How well do first-principles methods describe chalcopyrite CuAlS2 (I-42d)?

Volume
- experiment: 18.57 Å³/atom (diffraction)
- experiment: 18.38 Å³/atom (diffraction)
- calculated, OFR2: 18.15 Å³/atom
- calculated, PBE+D3: 18.1 Å³/atom
- calculated, TM: 18.09 Å³/atom
- calculated, LDA: 17.6 Å³/atom
- calculated, PBEsol+U: 18.12 Å³/atom
- calculated, PBE0: 18.64 Å³/atom
- calculated, HSEsol: 18.15 Å³/atom
- calculated, Hartree-Fock: 21.19 Å³/atom
- calculated, HSE06: 18.67 Å³/atom
- calculated, rVV10: 18.99 Å³/atom
- calculated, PBE: 18.78 Å³/atom
- calculated, r2SCAN+D3(BJ): 18.08 Å³/atom
- calculated, PBEsol: 18.07 Å³/atom
- calculated, PET-OMAD-S+D3(BJ) (machine-learned potential): 17.54 Å³/atom

Lattice constant a
- experiment: 5.323 Å
- experiment: 5.31 Å (chalcopyrite)
- experiment: 5.336 Å (chalcopyrite)
- experiment: 5.312 Å (diffraction)
- calculated, revTPSS: 5.297 Å
- calculated, PBE0: 5.335 Å
- calculated, OFR2: 5.27 Å
- calculated, PBE: 5.337 Å
- calculated, LAK: 5.379 Å
- calculated, r2SCAN0: 5.319 Å
- calculated, r2SCAN: 5.293 Å
- calculated, r2SCAN-L: 5.301 Å
- calculated, r2SCAN+rVV10: 5.277 Å
- calculated, HSE06: 5.338 Å
- calculated, LDA: 5.202 Å
- calculated, revPBE+D3: 5.239 Å
- calculated, BLYP: 5.436 Å
- calculated, optB88-vdW: 5.336 Å

Electron mass
- experiment: 0.12 m_e (single crystal, exciton reflectivity analysis)
- calculated, revPBE+D3(BJ): 0.209 m_e
- calculated, PW91: 0.209 m_e
- calculated, PBE+D3(BJ): 0.202 m_e
- calculated, HSE06: 0.234 m_e
- calculated, PBEsol: 0.203 m_e
- calculated, r2SCAN: 0.395 m_e
- calculated, r2SCAN, without spin-orbit coupling, over all directions: 0.4 m_e
- calculated, PBEsol+D3(BJ): 0.419 m_e
- calculated, GLLB-SC: 0.239 m_e
- calculated, PBE: 0.21 m_e
- calculated, LDA: 0.189 m_e
- calculated, rSCAN: 0.227 m_e

Lattice constant c
- experiment: 10.44 Å (chalcopyrite, 298 K)
- experiment: 10.435 Å (chalcopyrite, single crystal, X-ray powder diffraction)
- experiment: 10.444 Å (diffraction)
- experiment: 10.43 Å (chalcopyrite, 298 K)
- calculated, OFR2: 10.45 Å
- calculated, rev-vdW-DF2: 10.51 Å
- calculated, AM05: 10.47 Å
- calculated, HSE06: 10.48 Å
- calculated, revPBE+D3: 10.38 Å
- calculated, PBEsol: 10.46 Å
- calculated, r2SCAN+D4: 10.44 Å
- calculated, r2SCAN: 10.47 Å
- calculated, PBE: 10.55 Å
- calculated, RPBE: 10.64 Å
- calculated, LAK: 10.54 Å
- calculated, HSE06+D3: 10.36 Å
- calculated, r2SCAN-L: 10.46 Å
- calculated, PBE0: 10.48 Å

Static dielectric constant
- experiment: 7
- calculated, PBEsol: 8.8
- calculated, r2SCAN: 7.916
- calculated, HSE06: 7.4
- calculated, r2SCAN+D3(BJ): 7.859
- calculated, r2SCANh: 7.5
- calculated, PBE: 8.67

Highest zone-center phonon (calculated without LO-TO splitting)
- experiment: 446 cm⁻¹ (single crystal, 300 K, Raman scattering)
- calculated, PBEsol: 436.2 cm⁻¹
- calculated, PET-OMAD-S (machine-learned potential): 431 cm⁻¹
- calculated, PBE: 422.4 cm⁻¹
- calculated, r2SCANh: 447 cm⁻¹
- calculated, HSE06: 443.4 cm⁻¹
- calculated, r2SCAN+D3(BJ): 451.8 cm⁻¹
- calculated, r2SCAN: 442 cm⁻¹
- calculated, LDA: 445.2 cm⁻¹
- calculated, HISS: 455.3 cm⁻¹